Calculated properties

Task: estimate the vdW-DF-cx result for Ba2InSbSe5 (space group #36).
Answer: E_f -1.22 eV per atom

Task: estimate the vdW-DF-cx result for ScNi2 (space group Fd-3m).
Answer: E_f -0.55 eV per atom
Experimentally, ScNi2 (Fd-3m) has a formation enthalpy of -129 kJ/mol (powder, direct synthesis calorimetry).